We ran SCAN+rVV10 on Mg2SnGeAs4 in I-4 and found that its direction-averaged hole mass m_h (harmonic mean) is 0.187 m_0.
We ran PBEsol on YPtP in P-6m2 and found that its lowest zone-center optical phonon frequency (negative if imaginary) is 64.92 cm^-1.
We ran PBEsol on Sc2Se3 in C2/c and found that its Voigt–Reuss–Hill shear modulus is 36.43 GPa, its polycrystalline Young's modulus (Hill) is 89.48 GPa, its VRH Poisson's ratio is 0.228, its v_L (polycrystal) is 4.709 km s⁻¹ and its isotropic aggregate V_S is 2.794 km s⁻¹.
When TaWGe2Si2 in Cmmm is calculated with LAK, the formation enthalpy is -0.05 eV atom⁻¹.
When Hf3TiIr4 in Imm2 (under biaxial strain of -1.5% in the (100) plane) is calculated with r2SCAN, the lowest zone-center optical phonon frequency (negative if imaginary) is 54.67 cm^-1.
We ran HSE06 on Heusler MnRh2Ge and found that its lowest zone-center optical phonon frequency (negative if imaginary) is 178.2 cm^-1.
We ran PBEsol on FeNiF6 in R-3 and found that its lowest zone-center optical phonon frequency (negative if imaginary) is 119.3 cm^-1.
Experiment gives Si0.5Ge0.5 (diamond-type random alloy, Fd-3m) a highest zone-centre phonon of 490 cm⁻¹ (film, 300 K, Raman scattering). When SiGe in Amm2 (same cell size and shape as SiSn) is calculated with PET-OMat-S (machine-learned potential) (remark: without LO-TO splitting), the highest-frequency Γ mode without LO–TO splitting is 346 cm^-1.
When MgCdZnS3 in P63mc is calculated with r²SCAN+rVV10, the mean atomic volume is 22.3 Å^3/atom.
We ran r²SCAN+D3(BJ) on Hf4PtS6Se4 in P3m1 and found that its direction-averaged hole mass m_h (harmonic mean) is 1.960 m_0.
When NaIrTe2 in P-3m1 is calculated with r2SCAN, the ρ_calc is 7.754 g/cm^3, the mean nearest-neighbour distance is 2.824 Å, the lattice constant a is 4.084 Å, the lattice parameter c is 6.975 Å and the average Na-site bond length (14 nearest neighbors) is 3.626 Å.
In experiments on unstrained GaN (zincblende, F-43m), the band gap is 3.3 eV (0 K, direct). We ran HSE06 on zincblende GaN in F-43m (under biaxial strain of +2% in the (110) plane) and found that its computed electronic band gap is 2.65 eV.
We ran LDA on AgGaTe2 in R-3m and found that its density of states within about 0.2 eV of the Fermi energy is 0.517 states/eV per atom and its mean magnitude of the group velocity on the Fermi surface is 7.500 10⁵ m/s.
When ZrSiC2 in Pmn21 is calculated with BEEF-vdW, the density of states within about 0.2 eV of the Fermi energy is 0.198 states/eV per atom.
Experiment gives unstrained BeTe (zinc blende, F-43m) a smallest direct gap of 4.1 eV (300 K, optical reflection). We ran WC on B3 BeTe (shear strain of +4.5% between the [110] and [001] directions) (remark: doubtful: the pseudopotential, basis or grid may have caused an error) and found that its computed min. direct gap is 3.244 eV.
When Li2CaThTe4 in P2/m is calculated with optB86b-vdW, the computed electronic band gap is 1.09 eV.
When Ga3AlN3As in P3m1 (+3.6% shear strain between [1-100] and [11-20]) is calculated with HISS+SOC (remark: doubtful), the energy difference ΔE with respect to the unstrained lattice is 4.765 meV per atom.
When LiCd2GaO4 in I-42m (same cell size and shape as LiZn2GaO4) is calculated with MACE-MPA-0 (machine-learned potential), the lowest zone-center optical phonon frequency (negative if imaginary) is 106.8 cm^-1.
When NbMo3 in P42/mmc is calculated with optB88-vdW, the density of states within about 0.2 eV of the Fermi energy is 0.769 states/eV per atom.
We ran vdW-DF3-opt2 on Sc2Co4BCSi2 in Amm2 and found that its mean atomic volume is 11.3 Å^3/atom.
We ran SCAN+rVV10 on Rb2CdGeS4 in I-4 and found that its computed min. direct gap is 2.600 eV.
When GaAl2P3 in P3m1 ((0001) in-plane biaxial strain of -3.6%, no out-of-plane cell relaxation) is calculated with TASK, the computed min. direct gap is 3.510 eV.
When Al3NP2 in P63mc (under 2.5 GPa) is calculated with HSEsol, the computed electronic band gap is 0.88 eV.
We ran vdW-DF-cx on FePd2Cu in Fmmm and found that its density of states within about 0.4 eV of the Fermi energy is 0.610 states/eV per atom, its spin polarization near the Fermi level is -57.44 % and its maximum local spin moment is 3.149 μB.
We ran rev-vdW-DF2 on ZnP2Te in R3m and found that its mean atomic volume is 22.1 Å^3/atom.
We ran r²SCAN0 on In3AlAs2Sb2 in Pmm2 (+2% [010] uniaxial strain) and found that its computed electronic band gap is 1.34 eV.
We ran r²SCAN-L on YCu2Sn in I4/mmm (on the lattice of YRh2Sn) and found that its density of states within about 0.2 eV of the Fermi energy is 0.352 states/eV per atom and its mean magnitude of the group velocity on the Fermi surface is 7.090 10⁵ m/s.
We ran PBEsol on Mn2C in I4/mcm (same cell size and shape as Mn2B) (remark: without LO-TO splitting) and found that its highest-frequency Γ mode without LO–TO splitting is 433 cm^-1.
We ran MVS on TiSi2C3 in I-4m2 (under uniaxial strain of +1.5% in the [001] direction, other dimensions fixed) and found that its computed min. direct gap is 1.234 eV.
We ran HSE06 on RbAu3Si in R3m ((11-20) in-plane biaxial strain of +1.5%, no out-of-plane cell relaxation) and found that its computed electronic band gap is 0.32 eV.
When LiSiNO in R3m is calculated with PBEsol, the mean atomic volume is 9.5 Å^3/atom.
When FeNO2F6 in Cmmm (under 6 GPa) is calculated with rVV10, the maximum local spin moment is 2.184 μB.